First-principles data

We ran DFT (r2SCAN) on lithium thiophosphate (space group Cm) and found that its volume is 19.9 A^3/atom.
We ran r2SCAN+rVV10 on Cs2NiTe4 (space group Cmcm) and found that its volume is 40.0 A^3/atom.
We ran DFT (r2SCAN) on K2ZnSnSe4 (space group I-42m) and found that its volume is 27.6 A^3/atom.
We ran HSE06+D3 on antimony sulfobromide (space group Pnma) and found that its volume is 25.2 A^3/atom. In the lab, it shows a volume of 26.75 Å³/atom (diffraction).
When 2H-YCuO2 (space group P63/mmc) is calculated with r2SCAN+rVV10, the volume is 15.2 A^3/atom.
When Ra2PdZrO6 (space group R3m) is calculated with DFT (r2SCAN), the volume is 15.3 A^3/atom.
When BeGeF6 (space group R-3) is calculated with DFT (r2SCAN), the volume is 9.8 A^3/atom.
When GeICl (space group Pmmn) is calculated with rev-vdW-DF2, the volume is 31.1 A^3/atom.
We ran rev-vdW-DF2 on ZrGeTe (space group P4/nmm) and found that its volume is 21.7 A^3/atom. When it is measured, the volume is 21.42 Å³/atom (diffraction).
We ran r2SCAN+rVV10 on ZrSnCl2 (space group P-3m1) and found that its volume is 24.0 A^3/atom.
We ran DFT (r2SCAN) on florenskyite (TiFeP) and found that its volume is 12.6 A^3/atom.
When calcium monofluorophosphate (space group C2/m) is calculated with DFT (r2SCAN), the volume is 12.9 A^3/atom.
When Pb3O2(CO3) (space group Pnma) is calculated with r2SCAN+rVV10, the volume is 15.9 A^3/atom. In the lab, it shows a volume of 16.12 Å³/atom (diffraction).
We ran DFT (r2SCAN) on NaLiCrO4 (space group Cmcm) and found that its volume is 12.0 A^3/atom.
When PdGa (space group P2_13) is calculated with DFT (LDA), the volume is 14.1 A^3/atom. In the lab, it shows a volume of 14.68 Å³/atom (295 K, diffraction).
We ran DFT (r2SCAN) on Na3La3Sn2Se8 (space group R3m) and found that its volume is 28.6 A^3/atom.
We ran DFT (r2SCAN) on TaMoAs2 (space group P-6m2) and found that its volume is 16.8 A^3/atom.
When LaBiS2I2 (space group Pmm2) is calculated with r2SCAN+D4, the volume is 38.0 A^3/atom.
When CeSbN (space group P4/nmm) is calculated with DFT (r2SCAN), the volume is 22.3 A^3/atom.
When Li2CuO2 (space group C2/m) is calculated with DFT (r2SCAN), the volume is 9.2 A^3/atom. When Li2CuO2 (Immm) is measured, the volume is 9.62 Å³/atom (diffraction).
When Na2LiNdBi2 (space group P3m1) is calculated with r2SCAN+rVV10, the volume is 26.9 A^3/atom.
When BiCr3S6 (space group C2/m) is calculated with DFT (r2SCAN), the volume is 20.9 A^3/atom.
When LiPdCu (space group Cmmm) is calculated with DFT-PBE, the volume is 13.2 A^3/atom.
When Ru3Os9B14H2 (space group P3m1) is calculated with DFT (r2SCAN), the volume is 9.4 A^3/atom.
We ran hybrid DFT (HSE06) on gallium selenide (space group P-6m2) and found that its volume is 27.4 A^3/atom. In experiments on it, the volume is 24.14 Å³/atom (diffraction).
When Co2SbAs (space group P-6m2) is calculated with DFT (r2SCAN), the volume is 15.0 A^3/atom.
When TaNbN2I2 (space group Pmm2) is calculated with r2SCAN+rVV10, the volume is 21.9 A^3/atom.
When RbNaSc2O4 (space group P2/m) is calculated with r2SCAN+rVV10, the volume is 13.4 A^3/atom.
When HgF2 (space group P4/nmm) is calculated with r2SCAN+D4, the volume is 13.3 A^3/atom. In the lab, HgF2 (Fm-3m) shows a volume of 14.17 Å³/atom (diffraction).
When Rb3Au4 (space group R-3m) is calculated with r2SCAN+rVV10, the volume is 29.7 A^3/atom.
When copper tantalum nitride (space group P2_1/m) is calculated with DFT-PBEsol, the volume is 12.1 A^3/atom. When CuTaN2 (R-3m) is measured, the volume is 12.38 Å³/atom (293 K, diffraction).
We ran r2SCAN+rVV10 on hafnium disulfide (space group Pa-3) and found that its volume is 20.4 A^3/atom.